DFT results

Calculations on Cr1 O6 Os1 Sr2 (R-3, #148) with HSE06 yield a mean atomic volume of 11.8 A^3/atom.
Calculations on F6 Ga1 K1 Tl2 (Fm-3m, #225) with HSE06 yield a mean atomic volume of 17.6 A^3/atom.
With r2SCAN, we obtain for Cl3 N1 Y2 (C2/c, #15) a mean atomic volume of 21.9 A^3/atom. As measured, Cl3 N1 Y2 (C2/m) has a volume of 21.86 Å³/atom (diffraction).
With r2SCAN+rVV10, we obtain for In1 Rb1 Sn2 Te6 (P-31m, #162) a mean atomic volume of 39.9 A^3/atom.
Calculations on B2 Mo3 (Cmmm, #65) with r2SCAN yield a mean atomic volume of 11.4 A^3/atom.
Calculations on Na1 Sc1 Sn1 (Pnma, #62) with PBE yield a mean atomic volume of 27.9 A^3/atom.
Calculations on Be3 Ni5 (P4/mmm, #123) with r2SCAN yield a mean atomic volume of 9.2 A^3/atom.
Calculations on Ga1 Na1 O2 (Pna21, #33) with HSE06 yield a mean atomic volume of 13.2 A^3/atom. Experimentally, it has a volume of 13.12 Å³/atom (diffraction).